[an optimally tuned hybrid with spin-orbit coupling] BaAgSF [P4/nmm]: calculated band gap = 3.03 eV
[PBEsol] triclinic Sn2InCsTe6 [P1]: net moment = 0.00 μB per atom
[PBE] NaInSi2O6 [C2/c]: density = 3.97 g/cm³, energy above competing phases = -14 meV/atom, cohesive energy = 5.49 eV/atom [experimental value: density 4.13 g/cm³ (pyroxene, calculated from X-ray cell)]
[PBE] BaSb2O6 [P-31m]: density = 5.39 g/cm³, energy above competing phases = -179 meV/atom, cohesive energy = 4.75 eV/atom
[r2SCAN] Li2NbReAl2 [P4/nmm]: volume = 17.0 Å³ per atom
[HSE06+D3] trigonal SnP2S6 [P312]: calculated band gap = 1.86 eV [experimental value: SnP2S6 (layered rhombohedral R3): band gap 2.3 eV (single crystal, UV-Vis-NIR transmission)]
[r2SCAN+rVV10] rhombohedral Mo2SnHgS4 [R-3m]: energy of formation = -0.65 eV per atom
[r2SCAN+rVV10] rock salt MnTe: density = 6.24 g/cm³, energy above competing phases = 57 meV/atom, cohesive energy = 3.49 eV/atom [experimental value: MnTe (P63/mmc): cohesive energy 585 kJ/mol (heats of formation); MnTe (α, NiAs type, P63/mmc): density 6.08 g/cm³ (293 K, X-ray unit cell volume)]
[r2SCAN] tetragonal FeTi4Si3 [I4/mcm]: net moment = 0.14 μB per atom
[r2SCAN] SrAl2Sn2 [P-3m1]: calculated band gap = 0.00 eV
[HSE06] orthorhombic Hg2Cs3Cl7 [Pmm2]: net moment = 0.00 μB per atom
[a study of an altermagnet's splitting in HSE06 (with r2SCAN+U+rVV10's k-mesh correction)] tetragonal Mn2OCl2 [I4/mmm]: mean altermagnetic splitting in HSE06 = 0.609 eV
[r2SCAN] cubic InCsBr3 [Fm-3m]: density = 4.23 g/cm³, energy above competing phases = 22 meV/atom, cohesive energy = 2.84 eV/atom
[r2SCAN] tetragonal CdAgF4 [I4/mcm]: energy of formation = -1.92 eV per atom
[r2SCAN] Ce2ThN [P4/nmm]: volume = 22.7 Å³ per atom
[r2SCAN] tetragonal RuRhMnO6 [P42nm]: net moment = 0.22 μB per atom
[r2SCANh] LiLuO2 [P3m1]: net moment = 0.00 μB per atom
[HSE06] tetragonal HgSe [P42/m]: calculated band gap = 0.30 eV [experimental value: HgSe (F-43m): band gap 0.0 eV (zero-gap material)]
[HSE06] cubic MgCaRb2H6 [Fm-3m]: calculated least direct gap = 4.49 eV
[r2SCAN] Mg2V2O7 [C2/m]: density = 3.29 g/cm³, energy above competing phases = 14 meV/atom, cohesive energy = 5.74 eV/atom [experimental value: Mg2V2O7 (phase not stated): density 3.1 g/cm³ (298 K)]
[r2SCAN+U] orthorhombic Pb2FeO6P [Cmcm]: largest atomic moment = 3.95 μB, magnetisation = 0.00 T, lead of parallel spins over the best other order = -2 meV per magnetic atom
[HSE06] orthorhombic MoFeO4 [Cmcm]: band gap by HSE06 = 2.71 eV
[HSE06] tetragonal GaLa2CsO5 [I4/mcm]: calculated least direct gap = 4.69 eV, density = 6.53 g/cm³, energy above competing phases = 124 meV/atom
[r2SCAN] tetragonal Ru3Sr2Si3 [P4/nmm]: calculated band gap = 0.00 eV
[HSE06] SiB4CO6 [P63mc]: calculated least direct gap = 7.03 eV
[PBE] tetragonal GdCs5S4 [P-4m2]: energy of formation = -1.31 eV per atom
[r2SCAN+U] rhombohedral Ir3CoPr4O14 [R-3m], treated as non-magnetic: energy of formation = -2.22 eV per atom
[r2SCAN+U+rVV10] SrCaFe2O4 [I-42m]: volume = 13.2 Å³ per atom
[r2SCAN] KLiCa2F6 [Pmc21]: calculated band gap = 7.05 eV
[HSE06] BaZrO3 [Imma]: calculated least direct gap = 4.70 eV [experimental value: BaZrO3 (cubic perovskite, Pm-3m): smallest direct gap 4.86 eV (UV-visible transmittance)]
[PBE] elpasolite LaLiCs2I6: net moment = 0.00 μB per atom
[r2SCAN] hexagonal LaF4 [P-6]: energy of formation = -3.55 eV per atom